DFT results

BiO3Tm in #148 by r²SCAN -> mean atomic volume 14.9 Å3/atom
SeSn3Te2 in #8 by r2SCAN+rVV10 -> mean atomic volume 30.2 Å3/atom
CuN3W2 in #187 by r²SCAN -> mean atomic volume 10.8 Å3/atom
Na2S4SnZn in #121 by r²SCAN -> mean atomic volume 21.2 Å3/atom
GeNb2 in #64 by r²SCAN -> mean atomic volume 17.2 Å3/atom
B4GeZr3 in #187 by r²SCAN -> mean atomic volume 12.6 Å3/atom
PdS2 in #14 by r2SCAN+rVV10 -> mean atomic volume 19.1 Å3/atom [expt.: PdS2 (Pbca): volume = 18.99 Å³/atom (diffraction)]
BGeN4P in #24 by r²SCAN -> mean atomic volume 8.7 Å3/atom
Ta3NbS8 in Imm2 by vdW-DF-cx -> mean atomic volume 18.7 Å3/atom
AsNi3 in #82 by r²SCAN -> mean atomic volume 11.7 Å3/atom
F2Ni in #60 by HSE -> mean atomic volume 11.1 Å3/atom [expt.: F2Ni (P42/mnm): volume = 11.11 Å³/atom (diffraction)]
Rb2GaAlSn4 in P21 by r²SCAN -> mean atomic volume 30.6 Å3/atom
Ga2Te5Zn4 in #141 by r2SCAN+rVV10 -> mean atomic volume 28.1 Å3/atom
As3Sn4 in #166 by r²SCAN -> mean atomic volume 25.4 Å3/atom [expt.: volume = 24.76 Å³/atom (diffraction)]
tenorite (CuO) by r2SCAN+U -> mean atomic volume 10.6 Å3/atom [expt.: volume = 10.13 Å³/atom (diffraction)]
Tl2Ag2HgZn3As4Se12 in C2 by r2SCANh -> mean atomic volume 26.5 Å3/atom